First-principles data

Ag$_{2}$InGaSe$_{4}$ [I-4] / AM05 / calculated E$_{g}$ (direct) 0.287 eV; vs experimental value: AgGa0.5In0.5Se2 (alloy, I-42d): band gap = 1.4 eV (optical transmission edge)